Calculations on wurtzite mercuric sulfide with LDA yield a lowest ω_opt(Γ) (< 0 if imaginary) of 24.33 1/cm.

With PBEsol, we obtain for AlBNP in P3m1 a GH of 114.8 GPa, an E_VRH of 281.5 GPa, an elastic stiffness coefficient c11 of 368.6 GPa, an elastic stiffness coefficient c12 of 85.00 GPa and an elastic stiffness coefficient c13 of 60.33 GPa.

With PET-OMAD-S (machine-learned potential), we obtain for rock-salt SrS in Fm-3m a GH of 32.16 GPa, an E_VRH of 79.83 GPa, an elastic stiffness coefficient c11 of 117.0 GPa, an elastic stiffness coefficient c12 of 18.60 GPa, an elastic stiffness coefficient c44 of 24.03 GPa and a ν_VRH of 0.241.

Calculations on TiO2 (titania) in P2_1/c, monoclinic (lattice parameters set to ZrO2 values) with PBEsol (remark: doubtful: a control may not isolate what it is meant to, or may not be quite as described) yield an average nearest-neighbour interatomic distance of 1.853 angstrom and a mean distance between the titanium site and the 7 closest atoms of 2.188 angstrom.

Calculations on NbVIr6 in Fm-3m with PBEsol yield a polycrystalline longitudinal elastic wave velocity vl of 5.892 km s⁻¹, a shear sound speed (polycrystalline) of 3.488 km s⁻¹ and a θD from elastic constants of 475.3 K.

Calculations on Zr2Ag in I4/mmm, tetragonal with r2SCAN (remark: without LO-TO splitting) yield a maximum zone-center phonon frequency (no LO-TO splitting) of 206 1/cm.

Calculations on ordered In0.75Ga0.25As in P-4m2, tetragonal with LDA yield a volume of 26.0 Å³/atom.

With r2SCAN, we obtain for Cs2AgBiCl6 double perovskite in Fm-3m a lattice parameter along the a axis of 10.81 angstrom, a calculated density of 4.184 g/cc and an average nearest-neighbour interatomic distance of 2.922 angstrom. As measured, Cs2AgBiCl6 (Fm-3m) has a = 10.793 Å (293 K, diffraction).

Calculations on ZnSe (zinc(II) selenide) with PBEsol yield an incompressibility of 65 GPa. In experiments on it, the bulk modulus is 61.8 GPa.

With SCAN, we obtain for Ta (tantalum metal) in Im-3m, cubic an average DOS within approximately ±0.2 eV of the Fermi level of 1.293 states/eV per atom and a Fermi velocity averaged over the Fermi surface of 6.257 10⁵ m/s.

Calculations on TiNbCN in P3m1 with PBEsol yield an E_f of -0.84 eV per atom.

With PBEsol, we obtain for K2BrCl in P4/mmm a hole conductivity effective mass (directional harmonic mean) of 1.359 m₀, a GH of 8.94 GPa, an E_VRH of 22.78 GPa, a highest zone-center phonon frequency of the computed cell of 142.3 1/cm, an alloy formation enthalpy from the Fm-3m parent compounds KCl and KBr of 9.269 meV atom⁻¹ and a ν_VRH of 0.274.

Calculations on Mo in Im-3m (+4.5% shear strain between [110] and [001]) with PBEsol yield an electron-phonon coupling constant λ of 0.434 and a conduction-electron mean free path at 300 K of 12.54 nm. Experiment gives unstrained Mo (Im-3m) an electron–phonon coupling constant of 0.41 (by McMillan's formula, inverted McMillan formula from Tc and the Debye temperature).

With LDA, we obtain for rock salt rubidium chloride in Fm-3m, cubic a GH of 9.77 GPa, an E_VRH of 25.53 GPa, an elastic stiffness coefficient c11 of 53.90 GPa, an elastic stiffness coefficient c12 of 5.95 GPa, an elastic stiffness coefficient c44 of 4.81 GPa and a ν_VRH of 0.306. As measured, RbCl (Fm-3m) has a shear modulus of 7.63 GPa (rock salt, 295 K, Hill average from single-crystal stiffnesses, ultrasonic pulse), a Young's modulus of 21 GPa (cubic, polycrystal, 293 K), a C11 of 37.4 GPa (single crystal, 295.75 K, Brillouin scattering), a C12 of 6.1 GPa (rock salt, single crystal), a C44 of 4.7 GPa (cubic, 298 K) and a Poisson's ratio of 0.3 (polycrystal, 298 K).

Calculations on NbRh2Al in P4/mmm with LDA yield an E_f of -0.79 eV per atom.

With PBEsol, we obtain for VNbC in P3m1 (on the lattice of TaNbC) a polycrystalline longitudinal elastic wave velocity vl of 5.737 km s⁻¹, a shear sound speed (polycrystalline) of 3.156 km s⁻¹ and a θD from elastic constants of 437.5 K.

With r2SCAN, we obtain for Nb2W2CN in P4mm a volume of 12.7 Å³/atom.

Calculations on NaCl-type barium selenide (under uniaxial strain of -1.5% in the [110] direction) with PBEsol yield a lowest ω_opt(Γ) (< 0 if imaginary) of 106.0 1/cm, a directionally averaged lattice thermal conductivity κL at 300 K of 8.461 W/m·K and a κl,avg (300 K, no isotope scattering) of 8.686 W/m·K.

Calculations on L11 PtCu (at 10 GPa) with PBE yield a Fermi velocity averaged over the Fermi surface of 7.864 10⁵ m/s, an isotropically averaged Drude plasma energy of 7.292 eV, a free-carrier plasma energy in the ab plane of 8.156 eV, an orientationally averaged ρλ figure of merit of 7.892 10⁻¹⁶ Ω m², a basal-plane resistivity scaling figure of merit (ρ0λ) of 6.443 10⁻¹⁶ Ω m² and a product of resistivity and electron mean free path along the c direction of 14.35 10⁻¹⁶ Ω m².

With PBE+D3(BJ), we obtain for rock-salt BaS in Fm-3m a computed VBM–CBM gap of 2.12 eV. In experiments on it, the band gap is 3.88 eV.

Calculations on ordered Cd0.5Zn0.5S in P3m1, trigonal with PBEsol yield an incompressibility of 68 GPa.

Calculations on hcp rhenium in P6_3/mmc, hexagonal (-1.5% (10-10) biaxial strain) with PBEsol yield an average DOS within approximately ±0.2 eV of the Fermi level of 0.819 states/eV per atom, an isotropically averaged Drude plasma energy of 7.707 eV, an orientationally averaged ρλ figure of merit of 5.846 10⁻¹⁶ Ω m², an E(ε) − E(0) of 14.66 meV atom⁻¹ and a mean in-plane stress (negative in compression) of -10.99 GPa.

With TPSS, we obtain for NiCuAl2 in R3m (remark: doubtful) a Fermi velocity averaged over the Fermi surface of 5.067 10⁵ m/s.

With PBEsol, we obtain for CaGaSiH in P3m1, trigonal an E_f of -0.43 eV per atom.

With PBEsol, we obtain for AlCoCu2 in P4mm, tetragonal an incompressibility of 173 GPa.

With PBE+D3(BJ), we obtain for GaBNAs in P-6m2, hexagonal (+0.5% (0001) biaxial strain) an elastic stiffness coefficient c44 of 7.94 GPa, an E(ε) − E(0) of 1.071 meV atom⁻¹ and a ν_VRH of 0.244.

Calculations on CdAg2S2 in P-3m1, trigonal with PBEsol (remark: doubtful) yield an average DOS within approximately ±0.2 eV of the Fermi level of 0.035 states/eV per atom.

With PBEsol, we obtain for Ge (germanium) (at 1 GPa) a volume of 22.5 Å³/atom. In experiments on Ge (Fd-3m) at ambient pressure, the volume is 22.63 Å³/atom (diffraction).

With GW (G₀W₀@PBE), we obtain for half-Heusler HfNiSn in F-43m (at 12 GPa) a computed lowest direct bandgap of 1.821 eV.

Calculations on 6H-silicon carbide with Tersoff (force field) yield a volume of 10.1 Å³/atom. As measured, it has a volume of 10.36 Å³/atom (6-layer polytype, diffraction).

With revPBE, we obtain for CdZn2S3 in I-4m2 a computed VBM–CBM gap of 1.80 eV.

With PET-MAD-S 1.6 (machine-learned potential), we obtain for TiSiC2 in P3m1, trigonal an incompressibility of 189 GPa.